Within PBEsol, Sc$_{2}$HfSnC (P4/mmm, No. 123) is found to have a ΔE$_{f}$ of -0.8 eV atom⁻¹.
Within PBEsol, AuAg (P-6m2, No. 187) (remark: without LO-TO splitting) is found to have a highest Γ-point phonon frequency of 166 cm-1.
Within SevenNet-l3i5 (machine-learned potential), Sr$_{2}$ZnO$_{3}$ (Immm, No. 71) is found to have a G$_{H}$ of 44.79 GPa, a Hill-averaged Young's modulus of 114.7 GPa, a VRH Poisson's ratio of 0.281, a longitudinal wave velocity of the polycrystalline aggregate of 5.309 km s⁻¹, a polycrystalline shear wave velocity of 2.932 km s⁻¹ and an elastic-constant Debye temperature T$_{D}$ of 391.6 K.
PbRe$_{2}$O$_{6}$ (P-31m, No. 162) was studied in SevenNet-l3i5 (machine-learned potential), where its single-crystal elastic constant C44 equals 19.22 GPa, its VRH Poisson's ratio equals 0.384, its longitudinal wave velocity of the polycrystalline aggregate equals 3.308 km s⁻¹, its polycrystalline shear wave velocity equals 1.435 km s⁻¹ and its elastic-constant Debye temperature T$_{D}$ equals 196.9 K.
Within HSE06, Au2Ag3 (C2/m) is found to have a DOS within ~0.2 eV of E$_{F}$ of 0.224 states/eV per atom.
ordered PbS$_{0.8}$Te$_{0.2}$ (R-3m, No. 166) (+2% biaxial strain in the (11-20) plane, other dimensions held) was studied in PET-OMat-S (machine-learned potential) (remark: without LO-TO splitting), where its highest Γ-point phonon frequency equals 214 cm-1.
Within PET-OMAD-S (machine-learned potential), CdPbSb$_{2}$ (I-42d, No. 122) is found to have a G$_{H}$ of 12.16 GPa, a Hill-averaged Young's modulus of 33.04 GPa, a single-crystal elastic constant C11 of 46.98 GPa, a single-crystal elastic constant C12 of 34.17 GPa, a single-crystal elastic constant C13 of 34.46 GPa and a single-crystal elastic constant C33 of 50.14 GPa.
Within r2SCAN, Cs2H2SSe (Pm) is found to have a min. optical phonon freq. at Γ (imag. as negative) of 21.16 cm-1, an orientationally averaged electronic relative permittivity ε$_{r}$,∞ of 2.764 and a long-wavelength index of refraction (isotropic average) of 1.663.
Within PBEsol, Y$_{3}$LiAl$_{3}$Ge$_{2}$ (P-62m, No. 189) is found to have a cell volume per atom of 20 Å3/atom.
MgCu$_{2}$Se$_{2}$ (P-3m1, No. 164) was studied in GAM (remark: without LO-TO splitting), where its highest Γ-point phonon frequency equals 203 cm-1.
Within LDA, ordered GaTe$_{0.5}$S$_{0.5}$ (P6$_{3}$mc, No. 186) (+0.8% biaxial strain in the (0001) plane) is found to have a calculated band gap of 0.5 eV.
Ruddlesden-Popper dibarium stannate (I4/mmm, No. 139) (+3% shear strain between [001] and [100]) was studied in rigid-ion Morse (force field), where its E$_{strained}$ − E$_{unstrained}$ equals 1.402 meV atom⁻¹ and its stress in shear equals 0.902 GPa.
Within rMS-RPBEl, B2PAs (P-4m2) (-1.2% uniaxial strain along [100]) is found to have an E$_{strained}$ − E$_{unstrained}$ of 2.091 meV atom⁻¹ and a longitudinal stress in uniaxial tension (+) or compression (−) of -4.301 GPa.
Within LDA, Mo$_{2}$TaW$_{2}$N$_{5}$ (P3m1, No. 156) is found to have a cell volume per atom of 10 Å3/atom.
Within SevenNet-0 (machine-learned potential), WNi4 (I4/m) is found to have a cell volume per atom of 12 Å3/atom. In the lab, it shows a volume of 11.67 Å³/atom (diffraction).
YRhAl$_{5}$ (P4/mmm, No. 123) was studied in MACE-MPA-0 (machine-learned potential), where its cell volume per atom equals 18 Å3/atom.